Benchmark for NaCaSiO3(OH) (P21)

Volume
- measured: 11.62 Å³/atom (diffraction)
- calculated, r2SCAN+rVV10: 11.46 Å³/atom
- calculated, PBE: 11.92 Å³/atom
- calculated, r2SCANh: 11.53 Å³/atom
- calculated, PBEsol: 11.58 Å³/atom
- calculated, r2SCAN: 11.59 Å³/atom
- calculated, MACE-MPA-0+D3(BJ) (machine-learned potential): 11.72 Å³/atom